bismuth niobate (C2/c, No. 15) by r2SCAN => V/N 14 A^3/atom [measured: BiNbO4 (P-1): volume 13.55 Å³/atom (diffraction)]
KNaO (P4/nmm, No. 129) by r2SCAN => V/N 16 A^3/atom
fluorite-type lutetium dihydride by r2SCAN => V/N 10 A^3/atom [measured: volume 10.62 Å³/atom (diffraction)]
Ca3Cr2Ti3O12 (Ia-3d) by r²SCAN+U => V/N 12 A^3/atom
Ba$_2$RhOF$_6$ (Cc, No. 9) by r2SCAN => V/N 15 A^3/atom
NbAu$_2$ (P6/mmm, No. 191) by r2SCAN => V/N 17 A^3/atom [measured: volume 16.89 Å³/atom (diffraction)]
matlockite-type neodymium oxychloride by r2SCAN => V/N 19 A^3/atom [measured: volume 18.25 Å³/atom (diffraction)]
parkerite-type Ni$_3$Bi$_2$Se$_2$ by r2SCAN => V/N 20 A^3/atom [measured: volume 19.37 Å³/atom (diffraction)]
iron(II) chromite (Cmcm, No. 63) by r²SCAN+U => V/N 10 A^3/atom [measured: FeCr2O4 (Fd-3m): volume 10.50 Å³/atom (diffraction)]
CuGaSeS (Cc) by r2SCAN => V/N 20 A^3/atom
Ag$_2$CdSiTe$_3$Se (Cm, No. 8) by r²SCAN+rVV10 => V/N 29 A^3/atom
Cs$_3$Ho$_2$Br$_9$ (R$\bar{3}$c, No. 167) by r²SCAN+rVV10 => V/N 36 A^3/atom [measured: volume 35.69 Å³/atom (diffraction)]
AgSbS (Pnma, No. 62) by r²SCAN+rVV10 => V/N 27 A^3/atom
Ruddlesden–Popper Li$_2$SrTa$_2$O$_7$ (I4/mmm, No. 139) by r2SCAN => V/N 12 A^3/atom [measured: volume 11.83 Å³/atom (diffraction)]
ordered Cd$_{0.5}$Zn$_{0.5}$S (Pna2$_1$, No. 33) by r2SCAN => V/N 22 A^3/atom
Cu2PO4 (P-1) by r2SCAN => V/N 12 A^3/atom
perovskite LaNiO$_3$ (R$\bar{3}$c, No. 167) by r²SCAN+U => V/N 11 A^3/atom [measured: volume 11.30 Å³/atom (diffraction)]
clinohedrite (CaZnSiO$_4$·H$_2$O) by r2SCAN => V/N 11 A^3/atom [measured: volume 10.56 Å³/atom (diffraction)]
Nd$_3$OsO$_7$ (Cmcm, No. 63) by r2SCAN => V/N 14 A^3/atom
BeAs$_2$ (P2$_1$/c, No. 14) by r2SCAN => V/N 19 A^3/atom
calcium hydride iodide (P4/nmm, No. 129) by r²SCAN+rVV10 => V/N 23 A^3/atom [measured: volume 24.70 Å³/atom (diffraction)]
GAB (R32, No. 155) by r2SCAN => V/N 9 A^3/atom [measured: volume 9.06 Å³/atom (diffraction)]
PdCuAsO (P4/nmm, No. 129) by r2SCAN => V/N 17 A^3/atom
ordered GaAs$_{0.75}$P$_{0.25}$ (P$\bar{4}$3m, No. 215) by r2SCAN => V/N 22 A^3/atom